{"formula": "SrNiAl2", "sg": "R-3m", "xc": "DFT (r2SCAN)", "unit-cell parameter a [Å]": 4.202, "c-axis length [Å]": 17.22, "calculated density [g cm⁻³]": 3.789, "average distance from each atom to its closest neighbor [Å]": 2.688, "min. internuclear distance [Å]": 2.471}
{"formula": "K3BiAs6Se12", "sg": "P-3", "measured": "a = 9.748, c = 7.652 Å (single crystal)", "xc": "DFT (r2SCAN)", "unit-cell parameter a [Å]": 9.844, "c-axis length [Å]": 7.894}
{"formula": "MgHg2SeTe2", "sg": "No. 8", "xc": "hybrid DFT (HSE06)", "unit-cell parameter a [Å]": 14.96, "lattice parameter b [Å]": 4.540, "c-axis length [Å]": 6.358, "calculated density [g cm⁻³]": 6.449, "average distance from each atom to its closest neighbor [Å]": 2.691, "interaxial angle β in the conventional cell [deg]": 115.0}
{"formula": "Nb9Te16Se2", "sg": "Cm", "case": "middle pair", "xc": "DFT (r2SCAN)", "unit-cell parameter a [Å]": 15.12, "lattice parameter b [Å]": 11.02, "c-axis length [Å]": 9.562, "shortest Se–Se distance [Å]": 3.765}